According to PET-MAD-S 1.6 (machine-learned potential), Ca4Te3Se (space group Pm-3m) has a formation energy of -2.01 eV/atom.
According to LAK, a 2D sheet of BiSbSeS2 (remark: doubtful: it includes the strain energy of another functional's geometry) has a formation energy of -0.27 eV/atom.
According to PET-OMAD-S (machine-learned potential), TiSnS4 (space group Imma, No. 74) has a formation energy of -0.84 eV/atom.
At the LDA level, α-silicon nitride (remark: doubtful: it includes the strain energy of another functional's geometry) shows a formation energy of -1.64 eV/atom. In the lab, Si3N4 (P31c) shows a formation enthalpy of -850.9 kJ/mol (α).
At the GGA-PBEsol level, ordered In0.5Ga0.5Sb (space group Cm, No. 8) shows a formation energy of 0.00 eV/atom.
At the LDA level, ScZr3Si4 (space group Imm2, No. 44) (remark: doubtful: it includes the strain energy of another functional's geometry) shows a formation energy of -1.01 eV/atom.
At the LDA level, RuIr (space group P-6m2, No. 187) (remark: doubtful: it includes the strain energy of another functional's geometry) shows a formation energy of -0.03 eV/atom.
At the LDA level, alpha-tin monoxide (remark: doubtful: it includes the strain energy of another functional's geometry) shows a formation energy of -1.52 eV/atom. In the lab, it shows a formation enthalpy of -285.8 kJ/mol, or -1.481 eV/atom (romarchite).
At the GGA-PBE level, ordered Zr0.5Ti0.5Si (space group P2_1/m, No. 11) shows a formation energy of -0.83 eV/atom.
According to rev-vdW-DF2, a sheet of CoC2N2S2 (space group C2/m) (1 layer) has a formation energy of 0.15 eV/atom.
According to r²SCAN, TaNbO4 (space group Pmmm) has a formation energy of -2.82 eV/atom.
According to PET-MAD-S 1.6 (machine-learned potential), IrSbS (space group Pmn2_1, No. 31) has a formation energy of -0.57 eV/atom.
According to r²SCAN, rock-salt ZnO (space group Fm-3m) (remark: doubtful: it includes the strain energy of another functional's geometry) has a formation energy of -1.55 eV/atom. As measured, ZnO (hexagonal, P63mc) has a formation enthalpy of -348 kJ/mol, or -1.8 eV/atom (293 K).
According to SevenNet-0 (machine-learned potential), CrFeN2 (space group P3m1, No. 156) (remark: doubtful: it relaxed to a cell whose proportions differ from the given one's by over 8%) has a formation energy of -0.30 eV/atom.
At the revPBE+D3(BJ) level, arsenic selenide (space group C2/m, No. 12) (remark: doubtful: it includes the strain energy of another functional's geometry) shows a formation energy of -0.12 eV/atom. Experimentally, As2Se3 (rhomb) has a formation enthalpy of -102.5 kJ/mol (298 K).
At the PBE+D3(BJ) level, a sheet of MoTe2 (space group P21/m) (1 layer) shows a formation energy of -0.12 eV/atom.
According to AM05, CoNiPt6Si8 (space group Cm, No. 8) (remark: doubtful: it includes the strain energy of another functional's geometry) has a formation energy of -0.72 eV/atom.
According to LDA, L10 NiCu (remark: doubtful: it includes the strain energy of another functional's geometry) has a formation energy of 0.05 eV/atom.
According to MACE-MPA-0 (machine-learned potential), In3As2Sb (space group Cm, No. 8) has a formation energy of -0.19 eV/atom.
According to GGA-PBE, ordered Ba0.5Sr0.5Cu2B2O6 (space group I422, No. 97) (remark: not the ground state) has a formation energy of -1.91 eV/atom.
At the GGA-PBE level, HfP (space group Fm-3m) shows a formation energy of -1.23 eV/atom.
According to GGA-PBE, ilmenite-type cobalt(II) titanate (remark: doubtful: it includes the strain energy of another functional's geometry) has a formation energy of -2.11 eV/atom. In experiments on it, the formation enthalpy is -1208 kJ/mol (298 K, Kubaschewski's thermochemical tables).
According to GGA-PBEsol, silver indium telluride (space group R3m, No. 160) (remark: doubtful: it includes the strain energy of another functional's geometry) has a formation energy of -0.13 eV/atom. In experiments on AgInTe2 (I-42d), the formation enthalpy is -123 kJ/mol.
At the MACE-MPA-0 (machine-learned potential) level, TiVGe4 (space group F222) shows a formation energy of -0.30 eV/atom.